Within GFN1-xTB (tight binding), B2NP (Amm2) is found to have a wavenumber of the lowest-lying optical phonon at the Brillouin zone centre (negative if imaginary) of -312.0 cm⁻¹.

cubic TiS2 (Fd-3m) (biaxially strained by +0.75% in the (001) plane) was studied in PET-OMAD-S+D3(BJ) (machine-learned potential), where its wavenumber of the lowest-lying optical phonon at the Brillouin zone centre (negative if imaginary) equals 114.6 cm⁻¹.

Within SevenNet-l3i5 (machine-learned potential), In2Al2PSb3 (Pmm2) is found to have a wavenumber of the lowest-lying optical phonon at the Brillouin zone centre (negative if imaginary) of 42.63 cm⁻¹.

MgSiO3 (R3c) was studied in PBE, where its wavenumber of the lowest-lying optical phonon at the Brillouin zone centre (negative if imaginary) equals 270.9 cm⁻¹, its average ε∞ equals 3.365, its isotropically averaged refractive index n(λ → ∞) equals 1.835 and its birefringence Δn (ne − no) equals 0.010. In the lab, MgSiO3 (Pbca) shows an electronic permittivity of 2.69 (along b, 60 K, polarised infrared reflectance). In the lab, MgSiO3 (enstatite, Pbca) shows a size of the birefringence of 0.01 (at 589 nm). In the lab, MgSiO3 (phase not stated) shows a refractive index of 1.65 (at 589 nm).